Compound, Symmetry, Theory, Calculated direct band gap [eV], lab value
ordered W0.5Mo0.5S2, P-6m2, PBE0, 2.855, "W0.5Mo0.5S2 (alloy, P63/mmc): smallest direct gap 1.92 eV (80 K, reflectance)"
willemite-II silicon nitride, I-43d, GGA-PBEsol, 4.087, "Si3N4 (c (cubic), Fd-3m): band gap 4.8 eV"